DFT results

CaAgRhH₆ (F4̄3m); optB88-vdW; atomic volume 9.7 Å^3/atom
Heusler FeCo₂Ga; HSE06; atomic volume 12.2 Å^3/atom; vs experimental value: volume 11.80 Å³/atom (diffraction)
Y6NbS12 (R-3); r²SCAN; atomic volume 23.5 Å^3/atom
Cd₃Zn₂S₃Se₂ (R3m); PBEsol; atomic volume 23.7 Å^3/atom
Sr₂PN (Cm); HISS (remark: doubtful: it relaxed to a cell whose proportions differ from the given one's by over 8%); atomic volume 26.6 Å^3/atom
Ti₃C₂N (I4/mmm); HSE06; atomic volume 9.7 Å^3/atom
Sc₄Zr₂In₂ON (I4/mmm); r²SCAN; atomic volume 17.8 Å^3/atom
In₂AlPSb₂ (P3m1); PET-OMat-S (machine-learned potential); atomic volume 30.9 Å^3/atom